Li2PbPuSe4 (space group P2/m, #10)
functional: r²SCAN
Pu-projected spin moment magnitude from a calculation with spin-orbit coupling: 4.09 μ_B

La4PdGa3 (space group Pmm2, #25)
functional: r²SCAN
cell volume per atom: 27.3 Å³ per atom

PtSeO3 (space group P21/m)
functional: r2SCAN+rVV10
number of electrons in occupied 5d states per Pt atom: 8.3
normalized first moment of the occupied Pt 5d projected density of states about the VBM: -1.83 eV
number of electrons in occupied 4p states per Se atom: 2.1
normalized first moment of the occupied Se 4p projected density of states about the VBM: -6.13 eV
number of electrons in occupied 2p states per O atom: 4.7
normalized first moment of the occupied O 2p projected density of states about the VBM: -4.74 eV

Y6Ni2Sb (space group Immm, #71)
functional: r²SCAN
ρλ along the worst axis: 42.2 ×10⁻¹⁶ Ω m²

Gd5Lu3O12 (space group I212121)
functional: r²SCAN
dE_g/dP: 7.2 meV/GPa
calculated hydrostatic deformation potential of the gap (dE_g/dlnV): -1.06 eV
calculated volume deformation potential of the minimum direct band gap: -1.26 eV
slope of ln(magnetic moment) vs. ln(volume): 0.02
incompressibility K: 148 GPa

Y3SeS2 (space group Immm, #71)
functional: r²SCAN
VLT (10 nm film): 76 %
width of the photon-energy range with hyperbolic dispersion: 0.00 eV
average imaginary part of the interband relative permittivity (800–2500 nm): 16

CaAgCu2Cl6 (space group P-1, #2)
functional: r2SCAN+U
electric field gradient (EFG) V_zz at silver nuclei: -4.37 ×10²¹ V/m²
EFG asymmetry (Ag): 0.57
electric field gradient (EFG) V_zz at calcium nuclei: 0.74 ×10²¹ V/m²
EFG asymmetry (Ca): 0.31
Ca quadrupolar coupling magnitude: 0.725 MHz
max. NQR freq. (Ca): 0.154 MHz

NdRu2Si2 (space group I4/mmm)
functional: r²SCAN
cell volume per atom: 17.3 Å³ per atom
measured: volume 17.00 Å³/atom (diffraction)

Sc2AlCrO6 (space group R3, #146)
functional: r2SCAN+U
elastic stiffness constant C11: 377 GPa
elastic stiffness constant C12: 176 GPa
elastic stiffness constant C13: 123 GPa
elastic stiffness constant C33: 265 GPa
elastic stiffness constant C44: 111 GPa
elastic stiffness constant C14: 3.1 GPa

PdRh5Te8 (space group F-43m, #216)
functional: r²SCAN
number of electrons in occupied 5p states per Te atom: 4.0
occupied Te 5p band center relative to the Fermi level: -3.57 eV

Cs5PtO2Se (space group P4/mmm, #123)
functional: HSE
calculated band-gap energy: 1.48 eV

TbCuIn (space group P-62m, #189)
functional: r²SCAN
orbital-resolved DOS at E_F for Tb 5d (eV⁻¹ per Tb atom): 0.59
orbital-resolved DOS at E_F for Cu 3d (eV⁻¹ per Cu atom): 0.063
orbital-resolved DOS at E_F for In 5s (eV⁻¹ per In atom): 0.019
orbital-resolved DOS at E_F for In 5p (eV⁻¹ per In atom): 0.27

Ca2In3Ga2 (space group C2/m, #12)
functional: r²SCAN
interband imaginary permittivity ε″ at 0.5 eV: 44
interband imaginary permittivity ε″ at 0.75 eV: 46
interband imaginary permittivity ε″ at 1 eV: 41
interband imaginary permittivity ε″ at 1.25 eV: 39
interband imaginary permittivity ε″ at 1.5 eV: 33
interband imaginary permittivity ε″ at 2 eV: 25

Sc6Ge2AsTe3 (space group C2/m, #12)
functional: r²SCAN
enthalpy of formation: -1.31 eV atom⁻¹

Ba3Cr2TaO9 (space group Ama2, #40)
functional: r2SCAN+U
energy above the convex hull: 13 meV atom⁻¹
density: 7.02 g/cm³
formation energy with SOC: -2.990 eV atom⁻¹

Mn3Zn5 (space group Cmmm, #65)
functional: r²SCAN
net magnetization: 0.38 T
spin polarisation P(E_F): -12 %

YSc3Al8 (space group P3m1, #156)
functional: r²SCAN
interband imaginary permittivity ε″ at 3 eV: 19
interband imaginary permittivity ε″ at 5 eV: 8.8

Pd2AgBi2 (space group Immm)
functional: r²SCAN
number of electrons in occupied 4d states per Pd atom: 9.4
occupied Pd 4d band center relative to the Fermi level: -2.86 eV
number of electrons in occupied 4d states per Ag atom: 9.8
occupied Ag 4d band center relative to the Fermi level: -4.76 eV
number of electrons in occupied 6s states per Bi atom: 1.9
occupied Bi 6s band center relative to the Fermi level: -10.88 eV

Sr3Tl2Pb (space group Cmmm, #65)
functional: r²SCAN
Re(ε) at 633 nm: -9.6
absorptive part ε_2 of the complex permittivity for 633 nm light: 7.0

MgAg4Au4 (space group I4/mmm)
functional: r²SCAN
interband imaginary permittivity ε″ at 3 eV: 5.5
interband imaginary permittivity ε″ at 5 eV: 4.0

RbCuIrCl6 (space group C2)
functional: r2SCAN+rVV10
hole effective mass along the b axis: 4.7 mₑ
m_h* normal to the bc plane: 9.5 mₑ
hole effective mass along the c axis: 12 mₑ

Na2TiSnF8 (space group Cmmm)
functional: r²SCAN
cell volume per atom: 14.8 Å³ per atom

YbCoGe2 (space group Cmcm, #63)
functional: r²SCAN
reflectance (λ = 450 nm): 37 %
reflectance (λ = 550 nm): 39 %
reflectance (λ = 633 nm): 47 %
reflectance (λ = 650 nm): 49 %

bismuth orthovanadate (space group C2, #5)
functional: r²SCAN
calculated band-gap energy: 3.26 eV

Ca2YPd3 (space group Cmmm)
functional: r²SCAN
N(E_F): 0.43 per eV per atom

Li5H4F (space group R-3m, #166)
functional: r²SCAN
CBM effective mass: 0.50 mₑ

C2H8N4O3 (space group P21/c, #14)
functional: r2SCAN+rVV10
first-neighbor distance r(H–O): 0.98 angstrom
first-neighbor distance r(H–N): 1.01 angstrom
first-neighbor distance r(C–O): 1.26 angstrom
first-neighbor distance r(C–N): 1.32 angstrom

CaFeSi2O6 (space group C2/c, #15)
functional: r2SCAN+U
elastic stiffness constant C11: 213 GPa
elastic stiffness constant C12: 87.8 GPa
elastic stiffness constant C13: 66.0 GPa
elastic stiffness constant C22: 175 GPa
elastic stiffness constant C23: 67.2 GPa
elastic stiffness constant C33: 264 GPa

Tb6FeSb2 (space group P-62m, #189)
functional: r2SCAN+rVV10
N(E_F): 0.74 per eV per atom

Ba2Sr4As3F2 (space group I4/mmm, #139)
functional: r2SCAN+rVV10
average imaginary part of the interband relative permittivity (800–2500 nm): 2.7

Re3N (space group P-6m2, #187)
functional: r²SCAN
N(E_F): 0.42 per eV per atom

LaHfCuAs3 (space group P21/m)
functional: r²SCAN
ρλ along the worst axis: 60.6 ×10⁻¹⁶ Ω m²